Calculated properties

Crystal & Space group & System & Functional & Remark & Atomic volume [A^3/atom] & observed \\
\hline
Ca$_5$Te$_4$Se & C2/m & - & r²SCAN & - & 31.3 & - \\
Ni$_3$Cu & Pmm2 & - & GGA-PBEsol & - & 10.6 & - \\
Ca$_6$AlFeO$_2$ & Fm$\bar{3}$m & - & r²SCAN & - & 22.4 & - \\
Mg3S2Te & P-3m1 & - & GGA-PBEsol & - & 20.0 & - \\
Cs$_2$Ag$_2$HfS$_4$ & C222 & - & r²SCAN & - & 29.4 & - \\
Y$_3$Pd$_2$In$_3$ & P$\bar{6}$2m & -0.8% (0001) biaxial strain & HSEsol & - & 22.5 & - \\
Pd$_8$Ni$_3$Pt & P1 & under uniaxial strain of -0.8% in the [100] direction & GGA-PBEsol & - & 13.7 & - \\
NaAs3O4Br2 & Amm2 & - & PBEsol+D3(BJ) & - & 15.0 & - \\
In2TeSe & P-6m2 & - & MACE-MPA-0+D3(BJ) (machine-learned potential) & - & 32.4 & - \\
Cs2InH5 & P4/mmm & - & r²SCAN & - & 22.1 & - \\
ZrNbO$_4$ & R$\bar{3}$m & - & r²SCAN & - & 10.6 & - \\
MnAu$_{14}$Sn & P4/mmm & - & GGA-PBEsol & - & 17.2 & - \\
Pb$_2$Hg$_3$SeTe$_4$ & I4mm & - & r²SCAN & - & 30.4 & - \\
Ru$_5$Pt$_4$ & I4/mmm & - & rev-vdW-DF2 & - & 14.4 & - \\
Ti4N3 & I4/mmm & at 5 GPa & r²SCAN & - & 10.6 & - \\
cubic perovskite BaPuO$_3$ & - & - & r²SCAN & - & 16.9 & BaPuO3 (Pnma): volume = 16.84 Å³/atom (diffraction) \\
Zr$_2$Ti$_2$MoC$_4$ & Cm & -4.5% (001) biaxial strain & PET-MAD-S 1.6 (machine-learned potential) & - & 11.6 & - \\
Pb$_3$HgSSe$_3$ & Pm & - & HSE & - & 33.6 & - \\
TaTi$_5$ & P6/mmm & - & r²SCAN & - & 17.2 & - \\
AgFe$_2$GaTe$_4$ & Fmm2 & - & PET-OMat-S (machine-learned potential) & not the ground state & 30.0 & - \\
Y$_3$Se$_4$ & R$\bar{3}$m & - & r2SCAN+rVV10 & - & 26.9 & - \\
Sc3InN4 & C2/c & +1.5% biaxial strain in the (001) plane & r²SCAN & - & 12.1 & - \\
TiZrW2C4 & P2/m & - & HISS & - & 10.6 & - \\
Sc$_3$SnC$_2$ & P6$_3$/mmc & - & r²SCAN & - & 16.6 & - \\
Li$_2$MoF$_6$ & P312 & -1% (0001) biaxial strain & r²SCAN & - & 10.9 & unstrained Li2MoF6 (P42/mnm): volume = 11.21 Å³/atom (diffraction) \\
Cs$_2$SiF$_6$ & Fm$\bar{3}$m & +2% (111) biaxial strain & r²SCAN & - & 19.8 & unstrained Cs2SiF6 (Fm-3m): volume = 19.52 Å³/atom (diffraction) \\
GeH4 & I-43m & at 1 GPa & rVV10 & - & 11.9 & - \\
Cd$_5$MgSe$_4$Te$_2$ & P3m1 & under uniaxial strain of +1.6% in the [11$\bar{2}$0] direction & GGA-PBEsol & - & 29.9 & - \\
PtNb$_2$S$_6$ & P$\bar{1}$ & C2/m site ordering & rev-vdW-DF2 & - & 19.3 & - \\
MnFeGe2 & Cmmm & - & GGA-PBEsol & - & 11.8 & - \\
SmAlH$_6$ & R$\bar{3}$m & - & GGA-PBEsol & - & 8.5 & - \\
NbNi$_5$ & F$\bar{4}$3m & at 3 GPa & GGA-PBEsol & - & 11.4 & - \\